We ran PET-MAD-S 1.6 (machine-learned potential) on SnSi$_{5}$C$_{6}$ [No. 156] and found that its bulk modulus B is 196 GPa. When Mg$_{2}$SeTe [No. 31] is calculated with SevenNet-0 (machine-learned potential), the bulk modulus B is 38 GPa. We ran PET-OMat-S (machine-learned potential) on Ti$_{3}$C$_{2}$F [No. 115] and found that its bulk modulus B is 140 GPa. We ran PET-OMat-S (machine-learned potential) on fcc titanium and found that its bulk modulus B is 85 GPa. Experiment gives Ti (α (hcp), P63/mmc) a bulk modulus of 105.1 GPa. When CoFeNi6 [Cmmm] is calculated with SevenNet-0 (machine-learned potential), the bulk modulus B is 189 GPa. We ran GGA-PBEsol on Ga$_{4}$PN$_{3}$ [No. 215] and found that its bulk modulus B is 147 GPa. We ran PET-OMat-S (machine-learned potential) on Mn6GaGe [P4/mmm] and found that its bulk modulus B is 143 GPa. When Co$_{6}$FeMn [No. 225] is calculated with GGA-PBE, the bulk modulus B is 151 GPa. When Zr2CSn MAX phase [P63/mmc] is calculated with SevenNet-0 (machine-learned potential), the bulk modulus B is 124 GPa. We ran GGA-PBE on GaBP$_{2}$ [No. 160] and found that its bulk modulus B is 103 GPa. We ran PET-MAD-S 1.6 (machine-learned potential) on Al$_{3}$PAs$_{2}$ [No. 44] and found that its bulk modulus B is 71 GPa. When LaYAl2O6 [Imm2] is calculated with MACE-MPA-0 (machine-learned potential), the bulk modulus B is 187 GPa. When rock-salt yttrium monosulfide is calculated with GGA-PBEsol, the bulk modulus B is 105 GPa. When it is measured, the bulk modulus is 96.95 GPa (single crystal, from ultrasonic single-crystal elastic constants). When HfSiN$_{2}$ [No. 123] is calculated with PET-OMat-S (machine-learned potential), the bulk modulus B is 191 GPa. When SrCaO2 [R-3m] (at 4 GPa) is calculated with PET-MAD-S 1.6 (machine-learned potential), the bulk modulus B is 108 GPa. When In4SbP3 [P-43m] (on the lattice of In4SbAs3) is calculated with LDA, the bulk modulus B is 43 GPa.